rhombohedral PbSiCSn [R3m]
functional: PET-OMat-S (machine-learned potential)
V/N: 22.6 Å³/atom

trigonal Nb4ZrS9Te [P3m1]
functional: DFT (LDA)
computed bandgap energy: 0.00 eV

rhombohedral Mg3ZnSTe3 [R3m]
functional: mBEEF
hole conductivity effective mass (directional harmonic mean): 0.520 m₀

A-type La2O3, +1.5% uniaxial strain along [11-20]
functional: MS1
V/N: 16.5 Å³/atom
lab value: unstrained La2O3 (Ia-3): volume 18.62 Å³/atom (diffraction)

cubic HfNiBi [F-43m], -3% biaxial strain in the (110) plane
functional: DFT-r2SCAN
lowest ω_opt(Γ) (< 0 if imaginary): 127.5 cm⁻¹

Hf2V3Mn [R-3m]
functional: PET-OMat-S (machine-learned potential)
V/N: 15.7 Å³/atom

tetragonal InAsO4 [I4_1/amd]
functional: DFT (LDA)
hole conductivity effective mass (directional harmonic mean): 2.861 m₀

trigonal Ga5AlN5As [P3m1]
functional: DFT (LDA)
formation energy from the elements: -0.72 eV per atom